Simulation summary

Q: What does r2SCAN give for Cd₂GeSiN₄ [No. 121] (under biaxial strain of -1.5% in the (001) plane)?
A: The a-axis lattice constant is 4.320 Å, the c lattice constant is 10.47 Å, the mass per unit volume is 6.481 g/cc, the mean distance to the closest neighbouring atom is 1.893 Å, the minimum first-shell distance around N is 1.759 Å and the first-shell N bond distance (max.) is 1.880 Å.

In experiments on C8H4Cl2N2 (C2/c), a = 3.828, b = 18.905, c = 10.887 Å (120 K, X-ray diffraction, on the paper's own axes).
Task: estimate the r2SCAN+D3(BJ) result for C₈H₄Cl₂N₂ [No. 15] (under 2 GPa pressure).
Answer: a-axis lattice constant 3.600 Å, b lattice parameter 18.39 Å, c lattice constant 10.30 Å, mass per unit volume 1.942 g/cc, mean distance to the closest neighbouring atom 1.249 Å and minimum first-shell distance around C 1.081 Å

Q: What does r2SCAN give for CdSc₂SnO₆ [No. 146] (-0.5% [0001] uniaxial strain)?
A: The a-axis lattice constant is 5.441 Å, the c lattice constant is 14.49 Å, the mass per unit volume is 5.593 g/cc, the mean distance to the closest neighbouring atom is 2.074 Å, the minimum first-shell distance around Sc is 2.057 Å and the first-shell Sc bond distance (max.) is 2.212 Å.

Task: estimate the r2SCAN+rVV10 result for Mg₂MnCl₆ [No. 12] (FM spin arrangement).
Answer: a-axis lattice constant 13.20 Å, b lattice parameter 3.628 Å, c lattice constant 8.554 Å, mass per unit volume 2.646 g/cc, mean distance to the closest neighbouring atom 2.498 Å and angle β between the conventional lattice vectors a and c 104.3 degrees

Task: estimate the r2SCAN result for CaInSn [No. 194] (under 1 GPa pressure).
Answer: a-axis lattice constant 5.141 Å, c lattice constant 6.907 Å, mass per unit volume 5.748 g/cc, mean distance to the closest neighbouring atom 3.123 Å, minimum first-shell distance around Sn 2.968 Å and first-shell Sn bond distance (max.) 3.454 Å

In experiments on unstrained SiSe2 (phase not stated), the density is 3.665 g/cm³.
Task: estimate the HSE06+D3 result for silicon diselenide [No. 164] (-1% [112̄0] uniaxial strain).
Answer: a-axis lattice constant 3.455 Å, c lattice constant 6.266 Å, mass per unit volume 4.799 g/cc, mean distance to the closest neighbouring atom 2.435 Å, minimum first-shell distance around Se 2.435 Å and first-shell Se bond distance (max.) 2.450 Å

Task: estimate the HSE06 result for SrLa₂SnO₆ [No. 146] (R3 atomic arrangement with 62% mixed pairs) (remark: doubtful: a label or description may not fit the structure that was computed).
Answer: a-axis lattice constant 5.959 Å, c lattice constant 15.38 Å, mass per unit volume 6.111 g/cc and mean distance to the closest neighbouring atom 2.188 Å

Task: estimate the r2SCAN result for Nb₅CN₄ [No. 166].
Answer: a-axis lattice constant 3.133 Å, c lattice constant 38.36 Å, mass per unit volume 8.135 g/cc and mean distance to the closest neighbouring atom 2.195 Å

Q: What does r2SCAN give for Nb₄ZnC₂As [No. 187] (under biaxial strain of +1.5% in the (0001) plane)?
A: The a-axis lattice constant is 3.300 Å, the c lattice constant is 12.47 Å, the mass per unit volume is 7.569 g/cc, the mean distance to the closest neighbouring atom is 2.346 Å, the minimum first-shell distance around Nb is 2.193 Å and the first-shell Nb bond distance (max.) is 2.254 Å.

Task: estimate the r2SCAN result for RhPt₂Cu₄Ni [No. 139].
Answer: a-axis lattice constant 5.314 Å, c lattice constant 7.212 Å, mass per unit volume 13.14 g/cc, mean distance to the closest neighbouring atom 2.604 Å, minimum first-shell distance around Cu 2.604 Å and first-shell Cu bond distance (max.) 2.657 Å

In the lab, Sr2Zn2As3 (C2/m) shows a = 16.212, b = 4.275, c = 11.955 Å (on the paper's own axes).
Task: estimate the r2SCAN result for Sr₂Zn₂As₃ [No. 12].
Answer: a-axis lattice constant 16.29 Å, b lattice parameter 4.282 Å, c lattice constant 11.97 Å, mass per unit volume 5.241 g/cc, mean distance to the closest neighbouring atom 2.699 Å and angle β between the conventional lattice vectors a and c 126.3 degrees

Task: estimate the PBEsol result for ErCoC [No. 131].
Answer: a-axis lattice constant 3.579 Å, c lattice constant 6.676 Å, mass per unit volume 9.250 g/cc, mean distance to the closest neighbouring atom 2.009 Å, minimum first-shell distance around C 1.790 Å and first-shell C bond distance (max.) 1.790 Å

Q: What does PBEsol give for Sb₄Te₄Se₃S [No. 1] (-2% [010] uniaxial strain)?
A: The a-axis lattice constant is 7.258 Å, the b lattice parameter is 7.437 Å, the c lattice constant is 7.786 Å, the mass per unit volume is 6.159 g/cc, the mean distance to the closest neighbouring atom is 2.655 Å and the minimum first-shell distance around Se is 2.595 Å.

Task: estimate the r2SCAN result for SrCd2YTe4 [P2/m].
Answer: a-axis lattice constant 7.769 Å, b lattice parameter 4.413 Å, c lattice constant 7.962 Å, mass per unit volume 5.880 g/cc and mean distance to the closest neighbouring atom 3.125 Å

As measured, unstrained MgGeP2 (sphalerite, F-43m) has a density of 2.92 g/cm³ (298 K, X-ray).
Q: What does HSE06 give for magnesium germanium phosphide [No. 122] (under biaxial strain of +2% in the (001) plane)?
A: The a-axis lattice constant is 5.869 Å, the c lattice constant is 10.32 Å, the mass per unit volume is 2.970 g/cc, the mean distance to the closest neighbouring atom is 2.390 Å, the minimum first-shell distance around Ge is 2.333 Å and the first-shell Ge bond distance (max.) is 2.333 Å.

Task: estimate the r2SCAN result for SrAuSn₂ [No. 63].
Answer: a-axis lattice constant 4.708 Å, b lattice parameter 20.29 Å, c lattice constant 4.636 Å, mass per unit volume 7.827 g/cc, mean distance to the closest neighbouring atom 2.930 Å and minimum first-shell distance around Au 2.675 Å

Q: What does HSE06 give for Rb₂TeCl₄Br₂ [No. 139] (-0.8% [110] uniaxial strain)?
A: The a-axis lattice constant is 7.494 Å, the c lattice constant is 10.71 Å, the mass per unit volume is 3.315 g/cc, the mean distance to the closest neighbouring atom is 2.839 Å, the minimum first-shell distance around Te is 2.531 Å and the first-shell Te bond distance (max.) is 2.698 Å.

Task: estimate the r2SCAN result for Y₄Sb₃Bi [No. 69].
Answer: a-axis lattice constant 8.824 Å, b lattice parameter 8.827 Å, c lattice constant 12.47 Å, mass per unit volume 6.357 g/cc and mean distance to the closest neighbouring atom 3.108 Å

Q: What does PBEsol give for IrPtCo₆Si₄ [No. 6]?
A: The a-axis lattice constant is 5.129 Å, the b lattice parameter is 3.732 Å, the c lattice constant is 7.073 Å, the mass per unit volume is 10.46 g/cc, the mean distance to the closest neighbouring atom is 2.293 Å and the angle β between the conventional lattice vectors a and c is 90.31 degrees.

Q: What does HSE06 give for HgZnSSe [No. 186]?
A: The a-axis lattice constant is 4.104 Å, the c lattice constant is 13.46 Å, the mass per unit volume is 6.377 g/cc and the mean distance to the closest neighbouring atom is 2.434 Å.

Q: What does PBEsol give for Y₃AlO₆ [No. 146]?
A: The a-axis lattice constant is 5.520 Å, the c lattice constant is 14.17 Å, the mass per unit volume is 5.191 g/cc, the mean distance to the closest neighbouring atom is 2.031 Å, the minimum first-shell distance around Al is 1.938 Å and the first-shell Al bond distance (max.) is 1.981 Å.

Task: estimate the PBEsol result for CoPtNi [P3m1] (-1.5% biaxial strain in the (11-20) plane).
Answer: a-axis lattice constant 2.600 Å, c lattice constant 6.100 Å, mass per unit volume 14.35 g/cc, mean distance to the closest neighbouring atom 2.451 Å, minimum first-shell distance around Ni 2.384 Å and first-shell Ni bond distance (max.) 2.652 Å

Task: estimate the r2SCAN result for Ti₂SiMoC₄ [No. 156] (under biaxial strain of -3% in the (0001) plane).
Answer: a-axis lattice constant 3.134 Å, c lattice constant 22.35 Å, mass per unit volume 4.680 g/cc, mean distance to the closest neighbouring atom 1.949 Å, minimum first-shell distance around Mo 1.960 Å and first-shell Mo bond distance (max.) 2.087 Å

Task: estimate the HSE06 result for Zn2Si2PSb2As [C2] (+3% biaxial strain in the (001) plane).
Answer: a-axis lattice constant 13.05 Å, b lattice parameter 6.008 Å, c lattice constant 5.650 Å, mass per unit volume 4.513 g/cc, mean distance to the closest neighbouring atom 2.433 Å and minimum first-shell distance around Si 2.323 Å

When SiO2 (C2221) is measured, a = 5.034, b = 8.755, c = 8.212 Å (diffraction, on the paper's own axes). When unstrained SiO2 (α-tridymite, C2221) is measured, the density is 2.26 g/cm³.
Q: What does PBEsol give for orthorhombic tridymite (SiO2) [C2221] (-2% uniaxial strain along [100])?
A: The a-axis lattice constant is 4.902 Å, the b lattice parameter is 8.882 Å, the c lattice constant is 8.247 Å, the mass per unit volume is 2.223 g/cc, the mean distance to the closest neighbouring atom is 1.615 Å and the minimum first-shell distance around Si is 1.610 Å.

Task: estimate the r2SCAN result for Cu₇Sn₃ [No. 12] (+1.5% [001] uniaxial strain).
Answer: a-axis lattice constant 14.19 Å, b lattice parameter 3.887 Å, c lattice constant 5.527 Å, mass per unit volume 8.947 g/cc, mean distance to the closest neighbouring atom 2.656 Å and minimum first-shell distance around Sn 2.654 Å

Task: estimate the HSE06 result for Ta₄Ir₅P₅ [No. 82] (under 6 GPa pressure).
Answer: a-axis lattice constant 9.079 Å, c lattice constant 5.827 Å, mass per unit volume 12.72 g/cc, mean distance to the closest neighbouring atom 2.467 Å, minimum first-shell distance around P 2.454 Å and first-shell P bond distance (max.) 2.965 Å

Q: What does r2SCAN give for Hg₇S₂Te₅ [No. 160] (under 1.5 GPa pressure)?
A: The a-axis lattice constant is 4.478 Å, the c lattice constant is 76.81 Å, the mass per unit volume is 7.865 g/cc, the mean distance to the closest neighbouring atom is 2.700 Å, the minimum first-shell distance around S is 2.540 Å and the first-shell S bond distance (max.) is 2.665 Å.

Q: What does HSE06+D3 give for helium [No. 194] (remark: doubtful: two programs disagree under rVV10)?
A: The a-axis lattice constant is 2.611 Å, the c lattice constant is 4.518 Å, the mass per unit volume is 0.498 g/cc and the mean distance to the closest neighbouring atom is 2.611 Å.

Q: What does HSE06 give for PbCdSTe [No. 160] (under biaxial strain of +3% in the (0001) plane)?
A: The a-axis lattice constant is 4.379 Å, the c lattice constant is 40.26 Å, the mass per unit volume is 7.142 g/cc, the mean distance to the closest neighbouring atom is 2.987 Å, the minimum first-shell distance around Cd is 2.882 Å and the first-shell Cd bond distance (max.) is 3.064 Å.

In experiments on RuSb (Pnma), a = 5.961, b = 3.702, c = 6.58 Å (diffraction, on the paper's own axes).
Task: estimate the r2SCAN result for RuSb [No. 62] (under biaxial strain of +0.8% in the (010) plane).
Answer: a-axis lattice constant 5.923 Å, b lattice parameter 3.771 Å, c lattice constant 6.645 Å, mass per unit volume 9.971 g/cc, mean distance to the closest neighbouring atom 2.624 Å and minimum first-shell distance around Sb 2.624 Å

Q: What does HSE06 give for Zn4S2SeTe [Pm]?
A: The a-axis lattice constant is 6.581 Å, the b lattice parameter is 4.012 Å, the c lattice constant is 6.943 Å, the mass per unit volume is 4.821 g/cc, the mean distance to the closest neighbouring atom is 2.402 Å and the angle β between the conventional lattice vectors a and c is 90.01 degrees.